| Compound | Space group | Case | experimental value | Functional | Remark | Result |
|---|---|---|---|---|---|---|
| SrCaHg4 | Cm | - | - | optB88-vdW | doubtful: it includes the strain energy of another functional's geometry | enthalpy of mixing ΔH_mix from the Imma end members CaHg2 and SrHg2 11.75 meV/atom |
| Bi2O2Se | Immm | - | Bi2O2Se (I4/mmm): formation enthalpy = -437.7 kJ/mol (298 K, temperature dependence of measured decomposition pressure) | MACE-MPA-0 (machine-learned potential) | - | formation energy -1.0 eV atom⁻¹ |
| Mn3Co4Sn | I4/mmm | - | - | DFT-PBEsol | - | lowest zone-centre optic mode frequency (negative when imaginary) 156.3 1/cm |
| ordered Cs0.5K0.5CaSb | P4mm | - | - | DFT-PBEsol | - | formation energy -0.8 eV atom⁻¹ |
| InGa4As2Sb3 | Imm2 | - | - | DFT (LDA) | - | atomic volume 27 Å³ per atom |
| Cs4ZnP2 | R-3m | +0.8% equibiaxial strain in (0001) | - | DFT-PBEsol | - | atomic volume 41 Å³ per atom |
| Nb2MoPt | Fm-3m | - | - | SevenNet-l3i5 (machine-learned potential) | - | formation energy -0.3 eV atom⁻¹ |
| RbScO2 | P63/mmc | +1% uniaxial strain along [1-100] | - | hybrid DFT (HSE06) | without LO-TO splitting | top zone-centre optical mode 607 1/cm |
| V3Cu2 | I4/mmm | - | - | HISS | - | N(E) within ~0.2 eV of EF 0.482 states/eV per atom |
| Ag2ZnGeS3Se | Cm | - | - | hybrid DFT (HSE06) | - | computed VBM–CBM gap 1.4 eV |
| AgAl3 | C2/c | cell parameters taken from CuAl3 | - | hybrid DFT (HSE06) | - | N(E) within ~0.2 eV of EF 0.274 states/eV per atom |
| Zn4Cd2Te5Se | Cm | - | - | hybrid DFT (HSE06) | - | largest normal-mode wavenumber at the simulation cell's Brillouin-zone center 188.7 1/cm; enthalpy of mixing ΔH_mix from the Cm end members Cd6Te5Se and Zn6Te5Se 10.94 meV/atom |
| Y2Si2CN6 | Immm | - | - | vdW-DF-C09 | doubtful: the gap is so narrow that the bands may be inverted | electron band mass 0.79 m_e |
| Sn6SiO8 | F-43m | - | - | DFT (r2SCAN) | - | formation energy -1.7 eV atom⁻¹ |
| AuCu3Zn4 | P4/mmm | - | - | DFT (r2SCAN) | - | N(E) within ~0.2 eV of EF 0.240 states/eV per atom |
| CdMgZnSSe2 | Cc | - | - | hybrid DFT (HSE06) | - | largest normal-mode wavenumber at the simulation cell's Brillouin-zone center 336.7 1/cm; enthalpy of mixing ΔH_mix from the Imm2 end members CdZn2SSe2 and CdMg2SSe2 3.735 meV/atom |